Calculations on hexagonal YFeO3 [P63cm] with r2SCAN+U, with HSE06's ε∞ yield a static dielectric constant κ of 14.4. With r2SCAN meta-GGA, we obtain for Na2 S5 Si1 Zn2 [P21] a bulk elastic modulus of 43 GPa. In the lab, Fe1 Ga3 (P42/mnm) shows a volume of 16.12 Å³/atom (diffraction). With r2SCAN meta-GGA, we obtain for Fe1 Ga3 [P42/mnm] a V/N of 15.5 Å^3/atom. With r2SCAN meta-GGA, we obtain for pyrite-type NiAs2 [Pa-3] a shear modulus of 75 GPa and an E of 189 GPa. With r2SCAN meta-GGA, we obtain for the (11-20) surface plane of Nb3 O6 Tm1 [P6322] a γ_surf of 1.88 J/m2. Calculations on Ge1 O4 Ti1 [Pmmm] with r2SCAN meta-GGA yield a shear modulus of 130 GPa and an E of 330 GPa. With r2SCAN meta-GGA, we obtain for Al1 O9 Sr1 Ta1 Th2 [P21] a heat of formation of -3.58 eV atom⁻¹. With r2SCAN meta-GGA, we obtain for half-Heusler ScNiSb [F-43m] a heat of formation of -0.99 eV atom⁻¹. Calculations on the (11-2) surface plane of Cs2 S4 Sn1 Zn1 [C2/c] with r2SCAN+rVV10 yield a γ_surf of 0.31 J/m2. Calculations on Rh2 Te4 Zn1 [Fd-3m] with Meep, on r2SCAN+rVV10 with the gap of HSE06 yield an extinction ratio of the wire grid at 365 nm of 28.9 dB and a wire-grid polarizer transmittance at 365 nm of 65 %. With r2SCAN meta-GGA, we obtain for the (001) surface of Co4Fe8Te3Se9 [Pm] a γ_surf of 0.05 J/m2. Calculations on Be7 O6 S1 [R3] (temperature: 300) with HSE06 hybrid DFT yield a HSE06 lattice thermal conductivity κ_lat in the c direction at 300 K from the phonon Boltzmann equation of 69.76 W/mK. With HSE06 hybrid DFT, we obtain for O9 Ta2 Ti2 [I41/amd] a calculated band gap E_g of 3.34 eV. With r2SCAN meta-GGA, we obtain for the (100) surface plane of rock salt HfN a γ_surf of 1.67 J/m2. Calculations on the (20-21) surface plane of Ti2GaN MAX phase with DFT (PBEsol) yield a γ_surf of 2.03 J/m2. Calculations on Li1 S4 Y3 [Pm-3m] with r2SCAN meta-GGA yield a V/N of 20.7 Å^3/atom.